First-principles data

| Formula | Space group | Case | Theory | Remark | Volume per atom [A^3/atom] | measured |
|---|---|---|---|---|---|---|
| hexagonal InLa₃ | P6₃/mmc, #194 | -1.2% biaxial strain in the (10-10) plane | PET-OMat-S (machine-learned potential) | - | 32.7 | unstrained InLa3 (Pm-3m): volume 32.88 Å³/atom (diffraction) |
| rhombohedral TiBi₂PbO₆ | R32, #155 | at 6 GPa | r2SCAN+rVV10 | - | 15.0 | - |
| rhombohedral Cu₃NiPt | R3m, #160 | +3% biaxial strain in the (0001) plane | PET-OMat-S (machine-learned potential) | - | 13.1 | - |
| monoclinic MoVTaO₈ | Cm, #8 | -4.5% biaxial strain in the (100) plane | r²SCAN | - | 12.6 | - |
| trigonal SnSi₅ | P3m1, #156 | - | GFN1-xTB (tight binding) | - | 23.4 | - |
| trigonal ordered MoS₁.₅Se₀.₅ | P3m1, #156 | - | optB88-vdW | - | 19.2 | - |
| orthorhombic Pt₂Ge₃ | Pnma, #62 | +0.8% uniaxial strain along [001] | r²SCAN | - | 17.6 | - |
| monoclinic vanadium pentoxide | C2/m, #12 | - | PET-OMAD-S (machine-learned potential) | - | 12.8 | volume 12.42 Å³/atom (diffraction) |
| NbP | I41md | -0.8% biaxial strain in the (100) plane | DFT-LDA | - | 15.2 | - |
| IrCo2Ni | P4/mmm | - | r²SCAN | doubtful | 12.0 | - |
| tetragonal ordered Cd₀.₆Hg₀.₄S | I4̄m2, #119 | - | CHGNet 0.3.0+D3(BJ) (machine-learned potential) | - | 25.6 | - |
| CoNi7Si4 | P-3m1 | at 10 GPa | GGA-PBE | - | 10.5 | - |
| orthorhombic ordered In₀.₅Ga₀.₅O | Cmmm, #65 | - | SevenNet-l3i5 (machine-learned potential) | - | 20.1 | - |
| wurtzite cadmium telluride | P6₃mc, #186 | +1% biaxial strain in the (0001) plane | Stillinger-Weber (force field) | - | 34.9 | unstrained CdTe (F-43m): volume 34.01 Å³/atom (diffraction) |
| tetragonal Co₄SmHoP₄ | P4/mmm, #123 | - | GGA-PBE | - | 14.0 | - |
| hcp Ta | P63/mmc | - | rev-vdW-DF2 | - | 18.5 | Ta (P-421m): volume 18.41 Å³/atom (diffraction) |
| tetragonal ordered Sc₀.₅Ga₀.₅N | P4/mmm, #123 | - | GGA-PBEsol | - | 10.5 | - |
| hexagonal manganese bismuth | P6₃/mmc, #194 | at 6 GPa | DFT-LDA | - | 18.7 | MnBi (P63/mmc) at ambient pressure: volume 24.50 Å³/atom (diffraction) |
| tetragonal ordered SrZr₀.₅Ti₀.₅O₃ | P4/mmm, #123 | at 2 GPa | r²SCAN | - | 13.0 | - |
| cubic RuCo₂Si | Fm3̄m, #225 | - | GGA-PBE | doubtful | 12.0 | - |
| trigonal ordered Cd₀.₅Zn₀.₅Se₀.₅Te₀.₅ | P3m1, #156 | - | GGA-PBE | - | 30.1 | - |
| orthorhombic SnMgP₂C₂ | Pmm2, #25 | - | GGA-PBEsol | - | 18.8 | - |
| tetragonal Hf₂SrPbO₆ | P4/mmm, #123 | at 12 GPa | DFT-LDA | - | 12.8 | - |
| InP | P-6m2 | - | r²SCAN | - | 21.6 | InP (F-43m): volume 25.27 Å³/atom (diffraction) |
| tetragonal Al₃As₂Sb | I4̄m2, #119 | - | GGA-PBE | - | 25.6 | - |
| ZrTiH2 | Pmmm | +1% uniaxial strain along [010] | AM05 | - | 11.3 | - |
| 3C-silicon carbide | - | +3% biaxial strain in the (001) plane | GGA-PBE | - | 11.0 | unstrained SiC (F-43m): volume 10.35 Å³/atom (diffraction) |
| orthorhombic Ni₃Pd₃FeMn | Pmmm, #47 | at 3 GPa | CHGNet 0.3.0 (machine-learned potential) | - | 12.8 | - |
| rock-salt RbCl | Fm-3m | at 6 GPa | r²SCAN | - | 29.3 | RbCl (Fm-3m) at ambient pressure: volume 35.63 Å³/atom (diffraction) |
| GeFe2O4 | Fd-3m | -0.75% biaxial strain in the (111) plane | GGA-PBEsol | - | 10.3 | unstrained GeFe2O4 (Fd-3m): volume 10.63 Å³/atom (diffraction) |
| SnGeO4 | Cmmm | -1.5% uniaxial strain along [001] | PET-MAD-S 1.6 (machine-learned potential) | - | 10.6 | - |
| sphalerite (zinc sulfide) | - | -1% biaxial strain in the (111) plane | GGA-PBEsol | - | 18.9 | unstrained ZnS (F-43m): volume 19.84 Å³/atom (diffraction) |